CsAuHgTe2 in Cmme was studied in HSE06, where its computed band gap equals 1.48 eV. Within PBEsol, Ni3AuSn2 in P6/mmm is found to have an average DOS within approximately ±0.2 eV of the Fermi level of 0.594 states/eV per atom, a Voigt–Reuss–Hill shear modulus of 53.08 GPa, a Hill Young's modulus EH of 141.0 GPa, a C11 of 206.9 GPa, a C12 of 121.8 GPa and a C13 of 81.88 GPa. scandium sesquitelluride in R-3c was studied in PET-OMAD-S (machine-learned potential), where its bulk modulus B0 equals 46 GPa. Within MACE-MPA-0 (machine-learned potential), ordered Cd0.5Zn0.5Sn0.5Ge0.5O2 in Pm is found to have a volume of 16.2 A^3/atom. Within PET-OMat-S (machine-learned potential), AgScSe2 in R-3m is found to have a volume of 27.0 A^3/atom. Zr2Al in I4/mmm (on the lattice of Ti2Al) was studied in r2SCAN, where its bulk resistivity × MFP, basal plane equals 7.808 10⁻¹⁶ Ω m² and its out-of-plane (c-axis) ρλ product equals 20.24 10⁻¹⁶ Ω m². Within MACE-MPA-0 (machine-learned potential), MoWAu10 in C2/m is found to have a Voigt–Reuss–Hill shear modulus of 32.89 GPa, a Hill Young's modulus EH of 91.88 GPa, a max. Γ phonon freq. (computed cell) of 148.1 cm^-1, a mixing enthalpy with respect to Cmmm WAu5 and Cmmm MoAu5 of -0.672 meV atom⁻¹, an isotropic Poisson ratio (VRH) of 0.397 and a polycrystalline longitudinal sound velocity of 3.308 km s⁻¹. V3MoS5Se3 in P3m1 was studied in MS-PBEl, where its magnetization M equals 0.24 μB/atom. Within PBEsol, BeTe in F-43m is found to have a static dielectric constant of 8.5. SnCSi in Imm2 was studied in PBEsol (remark: without LO-TO splitting), where its highest phonon wavenumber at q = 0 (without LO–TO splitting) equals 603 cm^-1. Na4Zn in I4/mmm was studied in PBEsol, where its wavenumber of the lowest-lying optical phonon at the Brillouin zone centre (negative if imaginary) equals 49.83 cm^-1. Ba2SbAsO6 in Fm-3m was studied in r2SCAN+rVV10, where its reciprocal of the direction-averaged inverse hole effective mass equals 0.573 m_e. orthorhombic nickel monogermanide was studied in r2SCAN, where its lattice parameter a equals 5.320 Å, its b-axis length equals 3.440 Å, its length of lattice vector c equals 5.809 Å, its mass per unit volume equals 8.204 g/cc, its average nearest-neighbor distance equals 2.324 Å and its minimum pair distance r_min around Ni sites equals 2.324 Å. In experiments on it, a = 5.4, b = 3.45, c = 5.85 Å (powder, X-ray diffraction, on the paper's own axes). LiHfPtAl in F-43m was studied in MACE-MPA-0 (machine-learned potential) (remark: without LO-TO splitting), where its highest phonon wavenumber at q = 0 (without LO–TO splitting) equals 432 cm^-1. Sn2TiSe6 in C2/m was studied in rVV10, where its wavenumber of the lowest-lying optical phonon at the Brillouin zone centre (negative if imaginary) equals -93.02 cm^-1. Within PBEsol, barium trisulfide in Aea2 (-2.4% uniaxial strain along [010]) is found to have a strain energy Es of 1.327 meV atom⁻¹ and a tension-positive uniaxial stress of -0.595 GPa. CaMg2Pd3 in P4/mmm was studied in MACE-MPA-0 (machine-learned potential), where its wavenumber of the lowest-lying optical phonon at the Brillouin zone centre (negative if imaginary) equals 70.60 cm^-1. Within SevenNet-0 (machine-learned potential), RuRh2Zn in I-4m2 is found to have a formation energy per atom of -0.04 eV atom⁻¹. Within PBEsol, W4CuGa in I422 is found to have a formation energy per atom of 0.25 eV atom⁻¹. ordered MgS0.5Se0.25Te0.25 in P4mm was studied in PET-MAD-S 1.6 (machine-learned potential), where its C44 equals 38.07 GPa, its isotropic Poisson ratio (VRH) equals 0.232, its polycrystalline longitudinal sound velocity equals 5.281 km s⁻¹, its transverse elastic wave velocity in the polycrystal equals 3.120 km s⁻¹ and its θD from the mean sound velocity equals 373.5 K. TiNb2Ru in F-43m (at 9 GPa) was studied in HSE06, where its wavenumber of the lowest-lying optical phonon at the Brillouin zone centre (negative if imaginary) equals 192.3 cm^-1. VMoAs2 in P-3m1 was studied in MACE-MPA-0 (machine-learned potential), where its formation energy per atom equals -0.33 eV atom⁻¹. VRuNi in P-6m2 was studied in HISS, where its θD from the mean sound velocity equals 458.4 K. Within r2SCAN+D3(BJ)-ATM, Ga7P2Bi2Sb3 in R3m is found to have a volume of 26.8 A^3/atom.